We ran r²SCAN on AgMn₄C₂As [P6̄m2] and found that its atomic volume is 11.9 Å^3/atom.
When CoLaGe₃ [I4mm] is calculated with r²SCAN, the atomic volume is 18.5 Å^3/atom. Measurements on it find a volume of 18.67 Å³/atom (diffraction).
We ran r²SCAN on Cu₂Mg₂Ca₃As₄ [P3̄m1] and found that its atomic volume is 21.3 Å^3/atom.
When GaNiRhLi [F4̄3m] is calculated with PET-OMat-S (machine-learned potential), the atomic volume is 12.3 Å^3/atom.
We ran r²SCAN on AlGa₃Au₂Ca₂ [Cm] (+3.6% [100] uniaxial strain) and found that its atomic volume is 20.1 Å^3/atom.
When Ta3AgAu2Zn6 [Cmmm] is calculated with GGA-PBEsol, the atomic volume is 15.4 Å^3/atom.
When Zn₆PbTe₇ [R3m] is calculated with r²SCAN, the atomic volume is 30.7 Å^3/atom.
When TiCu5 [F-43m] is calculated with GGA-PBEsol, the atomic volume is 12.3 Å^3/atom.
We ran SevenNet-0 (machine-learned potential) on HfCdO₃ [R3̄] and found that its atomic volume is 13.6 Å^3/atom.
When Nb6AlGa [Pm-3] is calculated with HSE, the atomic volume is 17.0 Å^3/atom.
When kesterite ZnCu₂GeS₄ [I4̄] (-3% [110] uniaxial strain) is calculated with r²SCAN, the atomic volume is 18.3 Å^3/atom.
When Ti2NbSe3Te3 [P3m1] is calculated with rev-vdW-DF2, the atomic volume is 23.9 Å^3/atom.